First-principles data

With r2SCAN, we obtain for BaO (barium oxide) (P6$_{3}$/mmc) an average phonon frequency of the Ba atoms of 97 cm⁻¹ and an average phonon frequency of the O atoms of 234 cm⁻¹. With r2SCAN, we obtain for CaMg$_{2}$As$_{2}$ (P$\bar{3}$m1) a V/N of 23.3 Å^3/atom. Measurements on it find a volume of 23.26 Å³/atom (diffraction). With r2SCAN with spin–orbit coupling, we obtain for holes in CsSbF$_{6}$ (cesium hexafluoroantimonate) (R$\bar{3}$) (remark: The holes are so heavy that they may hop rather than move in bands, which the calculation assumes) a S at carrier concentration 1e+18 cm⁻³ and T = 900 K of 940 μV/K, a S at carrier concentration 1e+19 cm⁻³ and T = 900 K of 742 μV/K, a S at carrier concentration 1e+20 cm⁻³ and T = 900 K of 544 μV/K and a S at carrier concentration 1e+21 cm⁻³ and T = 900 K of 344 μV/K. With r2SCAN, we obtain for the 2p core orbital of titanium in fresnoite (Ba$_{2}$TiSi$_{2}$O$_{8}$) (reference: titanium, in space group 194) a core-level binding energy referenced to the VBM of 455.09 eV, a BE shift of 1.29 eV, an initial-state contribution to the core-level shift of -1.35 eV and a core-hole screening contribution to the binding energy shift of 2.64 eV. With r2SCAN+U+rVV10, we obtain for Co(H$_{2}$PO$_{4}$)$_{2}$·2H$_{2}$O (P2$_{1}$/c) an average phonon frequency of the Co atoms of 197 cm⁻¹, an average phonon frequency of the H atoms of 1642 cm⁻¹, an average phonon frequency of the P atoms of 634 cm⁻¹ and an average phonon frequency of the O atoms of 494 cm⁻¹. Calculations on ZnIn$_{2}$TeS$_{3}$ (P2/m) (at 300 K) with r2SCAN+rVV10 yield a lattice thermal conductivity along the a axis within a single 100 nm grain of 2.9 W m-1 K-1, a lattice contribution to the thermal conductivity along b within one grain of size 100 nm of 3.8 W m-1 K-1 and a lattice contribution to the thermal conductivity along c within one grain of size 100 nm of 0.70 W m-1 K-1. Calculations on enargite Cu$_{3}$AsS$_{4}$ with r2SCAN with spin–orbit coupling (remark: The undoped crystal's own electrons and holes change the coefficient by 10 μV/K or more up to 10¹⁸ per cm³ at 300 K, up to 10²⁰ at 600 K and up to 10²⁰ at 900 K, and the second set's often at heavier doping and lower temperature too. Those values, of which some even have their sign reversed, hang on the gap, and on giving electrons and holes the same relaxation time. r2SCAN usually makes a gap too narrow. HSE06 gives these bands a gap of 0.94 eV) yield an undoped a-axis Seebeck coefficient at 300 K of -207 μV/K, an undoped a-axis Seebeck coefficient at 600 K of -156 μV/K, an undoped a-axis Seebeck coefficient at 900 K of -118 μV/K, an undoped thermopower at 300 K with ∇T along b of -243 μV/K, an undoped thermopower at 600 K with ∇T along b of -50 μV/K and an undoped thermopower at 900 K with ∇T along b of 49 μV/K. Calculations on Sr$_{3}$BiAlO$_{6}$ (P2$_{1}$/c) (at 300 K) with r2SCAN yield a cubic anharmonic force as a percentage of the harmonic force at classical thermal displacements of 16, a percentage contribution of four-phonon processes to the scattering of heat-carrying phonons of 5 and a 100 × κ$_{C}$/(κ$_{P}$ + κ$_{C}$) of 13. Calculations on Ru2Al3 (I4/mmm) (at 600 K) with r2SCAN (remark: metallic, and in good metals electrons carry most of the heat; by r2SCAN, their part is 87 W/(m K) at 300 K; the lattice part leaves out scattering by electrons, so may be too high) yield a phonon thermal conductivity (κ$_{ph}$) of 7.9 W m-1 K-1, a lattice contribution to thermal conductivity in the isotopically pure limit of 8.1 W m-1 K-1, a κ$_{lat}$ (grain size 100 nm) of 5.5 W m-1 K-1, a lattice component of thermal diffusivity of 2.7 mm²/s, a constant-volume heat capacity of 2.95 MJ/(m³ K) and a C$_{v}$-weighted anharmonic phonon linewidth as % of frequency of 1.6. With r2SCAN, we obtain for Fe2CoGe (F-43m) an average on-site force constant of Fe of 177 N/m, an average on-site force constant of Co of 155 N/m and an average on-site force constant of Ge of 156 N/m. With r2SCAN with spin–orbit coupling, we obtain for conduction-band electrons in CsAgCl$_{3}$ (I4/mmm) (remark: The undoped crystal's own electrons and holes change the coefficient by 10 μV/K or more up to 10²¹ per cm³ at 300 K, up to 10²¹ at 600 K and up to 10²¹ at 900 K, and the second set's often at heavier doping and lower temperature too. Those values hang on the overlap, and on giving electrons and holes the same relaxation time. r2SCAN can close a real gap. HSE06 gives these bands no gap) a S at carrier concentration 1e+18 cm⁻³ and T = 900 K of -14 μV/K, a S at carrier concentration 1e+19 cm⁻³ and T = 900 K of -14 μV/K, a S at carrier concentration 1e+20 cm⁻³ and T = 900 K of -15 μV/K and a S at carrier concentration 1e+21 cm⁻³ and T = 900 K of -14 μV/K. Calculations on holes in ZnAlSbTe (R3m) with HSE06 with spin–orbit coupling yield a S at carrier concentration 1e+18 cm⁻³ and T = 300 K of 392 μV/K, a S at carrier concentration 1e+19 cm⁻³ and T = 300 K of 216 μV/K, a S at carrier concentration 1e+20 cm⁻³ and T = 300 K of 91 μV/K and a S at carrier concentration 1e+21 cm⁻³ and T = 300 K of 27 μV/K. With r2SCAN+rVV10, we obtain for MgGa2TeSe3 (P1) (at 600 K) a cubic anharmonic force as a percentage of the harmonic force at classical thermal displacements of 26, a percentage contribution of four-phonon processes to the scattering of heat-carrying phonons of 14 and a 100 × κ$_{C}$/(κ$_{P}$ + κ$_{C}$) of 3. With HSE06 with spin–orbit coupling, we obtain for conduction-band electrons in InGa$_{2}$As$_{3}$ (Cc) a largest ratio of power factor to scattering time at 300 K of 0.88 ×10¹⁰ W/(m K² s), a largest ratio of power factor to scattering time at 600 K of 2.9 ×10¹⁰ W/(m K² s) and a largest ratio of power factor to scattering time at 900 K of 11 ×10¹⁰ W/(m K² s). Calculations on conduction-band electrons in YBiMg$_{2}$O$_{6}$ (R3) with HSE06 with spin–orbit coupling yield a S at carrier concentration 1e+18 cm⁻³ and T = 300 K of -417 μV/K, a S at carrier concentration 1e+19 cm⁻³ and T = 300 K of -226 μV/K, a S at carrier concentration 1e+20 cm⁻³ and T = 300 K of -77 μV/K and a S at carrier concentration 1e+21 cm⁻³ and T = 300 K of -17 μV/K. Calculations on Ca$_{5}$GeSe$_{6}$ (C2/m) with r2SCAN+rVV10 yield a 1D u$_{rms}$(Ca) at 298 K of 0.098 Å, a 1D u$_{rms}$(Ge) at 298 K of 0.144 Å and a 1D u$_{rms}$(Se) at 298 K of 0.095 Å. Calculations on tetragonal Ni₂TbSi₂ (I4/mmm, #139) with r2SCAN yield a superconducting energy gap in the absence of 4f moments of 0.067 meV, a London magnetic penetration depth with 4f moments neglected of 46 nm, a ξ (no 4f moments) of 1000 nm, an electronic heat capacity coefficient renormalised by electron-phonon coupling of 11 mJ/(K² mol of formula units), a Fermi-level density of states g(E$_{F}$) summed over spin of 0.68 per eV per atom and a plasma energy ħω_p of 5.1 eV. Calculations on holes in Rb3Au3Sb2 (R-3m) with HSE06 with spin–orbit coupling yield a largest ratio of power factor to scattering time at 300 K of 24 ×10¹⁰ W/(m K² s), a largest ratio of power factor to scattering time at 600 K of 39 ×10¹⁰ W/(m K² s) and a largest ratio of power factor to scattering time at 900 K of 50 ×10¹⁰ W/(m K² s). Calculations on CuMg5O6 (C2/m) with r2SCAN and HSE06 yield a high-frequency dielectric constant ε$_{∞}$ of 3.33, an ε$_{ionic}$ of 7.81, an index of refraction of 1.83, an optical anisotropy Δn of 0.066, an optical reflectivity at photon energies below E$_{g}$ of 0.085 and an electronic polarisability of 11.7 Å³ per formula unit. Calculations on conduction-band electrons in CaHfGeO$_{5}$ (C2/c) with r2SCAN with spin–orbit coupling yield a S at carrier concentration 1e+18 cm⁻³ and T = 900 K of -537 μV/K, a S at carrier concentration 1e+19 cm⁻³ and T = 900 K of -341 μV/K and a S at carrier concentration 1e+20 cm⁻³ and T = 900 K of -159 μV/K. With r2SCAN, we obtain for PbTi3O7 (P21/m) an average linear thermal expansion coefficient at 300 K of 9.1 ppm/°C, an average linear CTE (300–1000 K) of 10.4 ppm/°C, a coefficient of thermal expansion at 300 K in the full quasiharmonic approximation of 9.7 ppm/°C, a Gruneisen constant at 300 K of 1.50, a thermal pressure coefficient at 300 K of 3.9 MPa/K and a zero-point volume expansion of 0.70 % of volume. With r2SCAN, we obtain for BaGe(AsO4)2 (C2/m) a convex hull distance ΔE$_{hull}$ of 0.0 meV per atom, a cohesive energy of 4.76 eV atom⁻¹ and a ρ of 4.82 g/cm3. Calculations on ScAlO3 (P21/m) (at 600 K) with r2SCAN yield a median heat-carrier MFP of 33 nm, a median velocity of the phonons responsible for heat conduction of 4.7 km/s and a median heat-carrier lifetime of 6.6 ps. With r2SCAN, we obtain for CaBe2Ge2-type LaNi$_{2}$As$_{2}$ an electron-phonon interaction constant λ$_{el}$-ph of 1.05, a relative contribution of the three lowest phonon branches to λ of 79 %, a superconducting transition temperature of 4.1 K, an anisotropic T$_{c}$ of 6.0 K, a T$_{c}$^McMillan of 4.4 K and a superconducting transition temperature from the Allen–Dynes formula of 4.7 K. With r2SCAN, we obtain for RhPSe (P2$_{1}$3) an average on-site force constant of Rh of 278 N/m, an average on-site force constant of P of 232 N/m and an average on-site force constant of Se of 218 N/m. With r2SCAN, we obtain for HfNi4P2 (P42/mnm) a 1D u$_{rms}$(Hf) at 298 K of 0.067 Å, a 1D u$_{rms}$(Ni) at 298 K of 0.071 Å and a 1D u$_{rms}$(P) at 298 K of 0.066 Å. Calculations on Be$_{2}$Ge$_{2}$As$_{3}$P (C2) with r2SCAN (remark: signs depend on the cell's orientation) yield a piezoelectric charge coefficient d14 of -1.1 pC/N, a piezoelectric charge coefficient d16 of 1.6 pC/N, a piezoelectric charge coefficient d21 of 0.9 pC/N, a piezoelectric charge coefficient d22 of 0.0 pC/N, a piezoelectric charge coefficient d23 of -0.6 pC/N and a piezoelectric charge coefficient d25 of -1.4 pC/N. With r2SCAN, we obtain for black zinc diphosphide a temperature coefficient of the valence band edge at 300 K (fixed lattice) of 0.11 meV/K, a VBM ZPR (fixed lattice) of 26 meV and a fixed-lattice ΔE$_{VBM}$(300 K) of 46 meV. Calculations on conduction-band electrons in ordered Mg$_{0.5}$Zn$_{0.5}$Se (Pmn2$_{1}$) with r2SCAN with spin–orbit coupling yield a largest ratio of power factor to scattering time at 300 K of 1.7 ×10¹⁰ W/(m K² s), a largest ratio of power factor to scattering time at 600 K of 4.7 ×10¹⁰ W/(m K² s) and a largest ratio of power factor to scattering time at 900 K of 8.3 ×10¹⁰ W/(m K² s). Calculations on kutnahorite (CaMn(CO$_{3}$)$_{2}$) (at 600 K) with r2SCAN+U yield a lattice thermal conductivity κ$_{L}$ in the a direction of 2.5 W m-1 K-1, a κ$_{lat}$ (b axis) of 2.5 W m-1 K-1 and a κ$_{L}$ along c of 2.2 W m-1 K-1. Calculations on Hf3In (Pm-3m) with r2SCAN yield a v$_{F}$,rms of 0.39 ×10⁶ m/s, a logarithmic average phonon frequency ω$_{log}$ of 12 meV, a λ-weighted rms phonon frequency √⟨ω²⟩ of 13 meV, a λ⟨(ħω)²⟩ of 67 meV², a phonon energy at which the cumulative electron-phonon coupling λ(ω) reaches half its total of 13 meV and a phonon cutoff energy of 20 meV. Calculations on YSc3(BO3)4 (P-1) (at 300 K) with r2SCAN yield a lattice thermal conductivity κ$_{L}$ in the a direction of 7.6 W m-1 K-1, a κ$_{lat}$ (b axis) of 7.3 W m-1 K-1 and a κ$_{L}$ along c of 7.0 W m-1 K-1.